monoclinic wolframite scandium orthoniobate, Zn at the Nb position, site fraction 1/4 | M05-2X (remark: doubtful) | calculated largest eigenvalue gap in the neighborhood of the Fermi level 3.301 eV [observed: undoped ScNbO4 (monoclinic wolframite-type, P2/c): band gap = 4.8 eV (powder, UV-vis diffuse reflectance)]
Ba₄Sr₅Ir (I4/mmm) | OFR2 | density of states within about 0.4 eV of the Fermi energy 1.162 states/eV per atom
palladium monosulfide (P6₃/mmc) | LDA | density of states within about 0.4 eV of the Fermi energy 0.572 states/eV per atom
ordered Cd₀.₁₂₅Zn₀.₈₇₅Te (P3m1), Ga at the Zn position (site 5 of 7), site fraction 1/21 | LDA (remark: doubtful) | total spin magnetic moment of the cell 0.000 μ_B | largest on-site spin moment 0.000 μ_B
BaNiGe₂ (P2₁/m) | PBEsol | density of states within about 0.4 eV of the Fermi energy 0.617 states/eV per atom
(112̄0) HgGe₂S₂ surface (R3̄m), 3.6 Å slab | SCAN+rVV10 | calculated bandgap 0.64 eV
(110) Hf₂NiAg₃ surface (P4mm), 4.8 Å slab | PBEsol | density of states within about 0.2 eV of the Fermi energy 0.758 states/eV per atom | largest on-site spin moment 0.000 μ_B
V₂Al₃ (C2/m) | HSE06 | bulk modulus B 141 GPa
(100) TaFe₂Pt surface (I4̄m2), 3.7 Å slab | HSE06 | electron work function 4.29 eV
chalcopyrite copper indium ditelluride, Ge at the Cu position, site fraction 1/8 | optB88-vdW (remark: doubtful: it includes the strain energy of another functional's geometry) | ΔE_sub 1.21 eV
Ti₆Pb₂O (P3̄m1), Bi at the Pb position, site fraction 1/6 | rMS-RPBEl | density of states within about 0.4 eV of the Fermi energy 0.976 states/eV per atom
Ca₂MgV₂O₈ (R3̄m) | PBEsol (remark: doubtful: the cell and its end members may not have kept one structure) | excess enthalpy over a mechanical mixture of R3̄m Ca₃V₂O₈ and R3̄m Mg₃V₂O₈ 52.28 meV atom⁻¹